Computed values

## C₅H₅CdIN₆O in P2₁/c
r2SCAN+rVV10 results
cell volume per atom: 14.0 Å^3/atom
lab value: volume = 14.42 Å³/atom (296 K, diffraction)

## Rb₃VO₃Se in P2₁/m
r2SCAN meta-GGA results
ΔHf: -2.14 eV per atom

## PdBiSb in P4/nmm
r2SCAN+rVV10 results
position of the reflectivity dip: 620 nm
reflectivity at the dip: 63 %

## UNbO₅ in P222₁
r2SCAN+U shifted to the HSE06 gap results
direct optical absorption onset E_onset at 1 μm⁻¹: 3.68 eV
calculated absorption threshold measured from the band-gap energy: 0.56 eV
direct optical absorption onset E_onset at 10 μm⁻¹: 4.56 eV
α at 589 nm (direct transitions only): 0.00 per μm
η_max of an ideal 0.5 μm thick solar cell (direct transitions only): 0.6 %